Compound	Space group	System	Theory	Remark	Calculated band gap [eV]	observed
triclinic AgZnVSO₃	P1	-	HSE06	-	2.52	-
BiSbO4	P1	-	DD-r2SCANH	-	2.87	-
tetragonal Li₂InGaTe₄	I-4	at 8 GPa	HSEsol	-	2.29	-
monoclinic Y₂C₃N₆	C2/m	-1.2% biaxial strain in the (001) plane	N12	-	2.48	-
tetragonal ScPtAg	I4mm	-	PBEsol	-	0.00	-
beta1-trinickel silicide	-	+6.75% shear strain between [110] and [001]	HSE12s	-	0.00	unstrained Ni3Si (Pm-3m): band gap = 0 eV (metallic, no gap)
rhombohedral AlBN₂	R3m	-	r²SCAN	-	3.78	-
tetragonal Zr₂TiAu	P4₂/mmc	-	MS-B86bl	-	0.00	-
monoclinic YInGaAlP₄	Pm	-	DD-r2SCANH	-	1.94	-
cubic CdZn₃Se₄	P-43m	on the lattice of MgZn3Se4	DD-r2SCANH	-	2.42	CdZn3Se4 (alloy, F-43m): band gap = 2.46 eV (film, 15 K, photoluminescence)
trigonal SrBiPO₆	P312	-	r²SCAN	-	2.02	-
rhombohedral gallium antimonide	R-3m	-	mTASK	-	0.57	GaSb (sphalerite, F-43m): band gap = 0.72 eV (at Γ)
trigonal PbGeSi₄	P3m1	-	MGGAC	-	0.00	-
rhombohedral Ga₃BP₄	R3m	-	GW (G0W0 from HSE06)	-	1.84	-
rhombohedral CaCu₄As₂	R-3m	+6.75% shear strain between [0001] and [1-100]	HISS	-	0.00	-
trigonal In₃P₂As	P-3m1	+1% uniaxial strain along [0001]	optB88-vdW	-	0.00	-
PbHgSeTe	P3m1	-	r2SCANh	-	0.42	-
bismuthinite (bismuth(III) sulfide)	-	-	MGGAC	-	1.94	band gap = 1.3 eV (orthorhombic)
tetragonal La₂NbAsO₈	I-4m2	-	evGW@r2SCAN	-	7.74	-
orthorhombic Zn₂CdSe₃	Cmc2₁	-	HSE06	-	2.10	-
BaO2	Cmcm	-3.6% uniaxial strain along [010], other dimensions held	B3LYP	doubtful: the k-points may have missed a band edge, or a crossing of bands	4.62	-
trigonal Ir₂In₃	P-3m1	-	HSE06	-	0.00	-
rhombohedral Nb₂B	R-3m	on the lattice of Zr2B	PBEsol+DMFT	-	0.00	-
Ga3P2As	Imm2	on the lattice of Al3P2As	HSE06	-	2.17	-